Computed values

formula & space group & case & method & remark & maximum zone-center phonon frequency (no LO-TO splitting) [1/cm] & measured \\
\hline
Co2GeSi & P21 & [001] axis strained uniaxially by +2.4% & GGA-PBEsol & without LO-TO splitting & 416 & - \\
InGaSb2 & R-3m & - & PET-MAD-S 1.6 (machine-learned potential) & without LO-TO splitting & 117 & - \\
MoCrS4 & P-6m2 & +2.4% biaxial strain in the (0001) plane, other dimensions held & r2SCAN+rVV10 & without LO-TO splitting & 486 & - \\
Lu4RuAuAg2 & R-3m & - & PET-OMAD-S (machine-learned potential) & without LO-TO splitting & 128 & - \\
Ta3Hf2ZrSb2 & Pm & - & SevenNet-0 (machine-learned potential) & without LO-TO splitting & 212 & - \\
Mg2ZrSiO6 & R3 & - & GGA-PBE & without LO-TO splitting & 691 & - \\
Al2NP & P-3m1 & - & rVV10 & without LO-TO splitting & 470 & - \\
BaCaTi2O6 & Fm-3m & +1% biaxial strain parallel to (110) & rigid-ion Morse (force field) & without LO-TO splitting & 829 & - \\
LuSc2N3 & Immm & +2.4% strain along the [001] axis, no transverse cell relaxation & r²SCAN & without LO-TO splitting & 543 & - \\
GaInN2 & R-3m & - & GGA-PBEsol & without LO-TO splitting & 562 & - \\
InAl2BP4 & P3m1 & [0001] axis strained uniaxially by -0.75% & GFN1-xTB (tight binding) & without LO-TO splitting & 648 & - \\
RuPt & P4/mmm & +1.6% biaxial strain in the (001) plane, other dimensions held & WC & without LO-TO splitting & 194 & - \\
Ti2CN & P4/mmm & at 6 GPa & GFN1-xTB (tight binding) & without LO-TO splitting & 529 & - \\
magnesium oxide & - & freestanding sheet & MACE-MPA-0 (machine-learned potential) & without LO-TO splitting & 489 & - \\
antifluorite sodium selenide & - & +2% biaxial strain parallel to (110) & GGA-PBEsol & without LO-TO splitting & 178 & - \\
Ti3VO8 & P-4m2 & - & PET-OMat-S (machine-learned potential) & without LO-TO splitting & 613 & - \\
gamma-copper(I) bromide & - & [110] axis strained uniaxially by +0.8% & BLYP & without LO-TO splitting & 106 & unstrained CuBr (F-43m): highest zone-centre phonon 138 cm⁻¹ (single crystal, 80 K, Raman) \\
Be3MgO4 & Amm2 & - & MACE-MPA-0 (machine-learned potential) & without LO-TO splitting & 898 & - \\
cubic strontium titanate & - & under biaxial strain of +1% in the (001) plane, other dimensions fixed & GGA-PBE & without LO-TO splitting & 498 & unstrained SrTiO3 (cubic perovskite, Pm-3m): highest zone-centre phonon 546.1 cm⁻¹ (single crystal, 300 K, FTIR reflectivity) \\
B5N2P3 & Imm2 & - & GGA-PBE & without LO-TO splitting & 951 & - \\
PbSrHfNbO6 & F-43m & - & MACE-MPA-0 (machine-learned potential) & without LO-TO splitting & 697 & - \\
NbAlB4 & Pmmm & - & GGA-PBE & without LO-TO splitting & 949 & - \\
Ba2ScTaO6 & P4/mmm & [100] axis strained uniaxially by +1% & GGA-PBEsol & without LO-TO splitting & 756 & - \\
Ti3AlSi & Pm-3m & - & MACE-MPA-0 (machine-learned potential) & without LO-TO splitting & 583 & - \\
GeSi3 & C2/m & at 1 GPa & PET-OMat-S (machine-learned potential) & without LO-TO splitting & 500 & Si0.75Ge0.25 (diamond-type random alloy, Fd-3m): highest zone-centre phonon 502 cm⁻¹ (film, 300 K, Raman scattering) \\
CoRu & Pm-3m & keeping the CoFe lattice & PET-OMat-S (machine-learned potential) & without LO-TO splitting & 247 & - \\
Sb2SeTe2 & - & freestanding sheet, uniaxial strain εxx = +0.5%, x ∥ shortest lattice vector & MACE-MPA-0 (machine-learned potential) & without LO-TO splitting & 187 & - \\
1H-CaAlSi & P-6m2 & +1.5% biaxial strain parallel to (0001) & PBE+rVV10L & without LO-TO splitting & 418 & - \\
GeSi3C3Sn & P3m1 & - & GFN1-xTB (tight binding) & without LO-TO splitting & 792 & - \\
B1 lithium chloride & - & [111] axis strained uniaxially by +2% & GGA-PBE & without LO-TO splitting & 170 & LiCl (Fm-3m): highest zone-centre phonon 201 cm⁻¹ (film, far-infrared transmission) \\
BaBiO2Cl & Cmcm & - & LDA & without LO-TO splitting & 560 & - \\
InGa3O6 & R3 & [0001] axis strained uniaxially by -1.2% & PET-OMAD-S (machine-learned potential) & without LO-TO splitting & 648 & - \\